{"compound": "PtSi", "space_group": "P63mc", "method": "DFT-r2SCAN", "cell volume per atom [A^3/atom]": 19, "observed": "PtSi (Pnma): volume = 14.79 Å³/atom (diffraction)"}
{"compound": "2H-AlP", "system": "+3% axial strain along [1-100] at fixed cross-section", "method": "DFT-PBE", "static dielectric constant κ": 11, "observed": "unstrained AlP (F-43m): static permittivity = 9.8 (300 K)"}
{"compound": "In4N3As", "space_group": "Pmm2", "method": "DFT-r2SCAN", "cell volume per atom [A^3/atom]": 18}
{"compound": "NiO", "system": "sheet, -1% biaxial strain in its plane", "method": "rigid-ion Morse (force field)", "E_strain [meV atom⁻¹]": 4.480, "avg. in-plane σ2D (tension > 0) [N/m]": -1.843}
{"compound": "orthorhombic ordered Zr0.5Ti0.5Ge", "space_group": "#51", "method": "AM05", "N(E) within ~0.4 eV of EF [states/eV per atom]": 0.559}
{"compound": "trigonal ordered Cd0.5Zn0.5O", "space_group": "#156", "system": "+2.25% biaxial strain parallel to (0001)", "method": "DFT-r2SCAN", "calculated E_gap [eV]": 0.4}
{"compound": "CuAu-I Ga0.5Al0.5As", "system": "+3% axial strain along [100] at fixed cross-section", "method": "MACE-MPA-0 (machine-learned potential)", "E_strain [meV atom⁻¹]": 8.073, "σ_uniaxial (tensile > 0) [GPa]": 3.524}
{"compound": "orthorhombic ReFePtNi", "space_group": "#47", "method": "SevenNet-l3i5 (machine-learned potential)", "remark": "not the ground state; doubtful: it relaxed to a cell whose proportions differ from the given one's by over 8%", "lowest zone-center optical phonon frequency (negative if imaginary) [1/cm]": -77.77}